SnO (space group P213); optB86b-vdW; mean atomic volume 18 Å^3/atom; vs measured: SnO (P4/nmm): volume = 17.48 Å³/atom (diffraction)
Sr3Cr2Re2O12 (space group P-4m2, No. 115); r2SCAN meta-GGA; mean atomic volume 12 Å^3/atom
ZrSiS4 (space group I-42m); optB86b-vdW; mean atomic volume 24 Å^3/atom
FeRhO3 (space group P6_3/mmc, No. 194); r2SCAN+U; mean atomic volume 11 Å^3/atom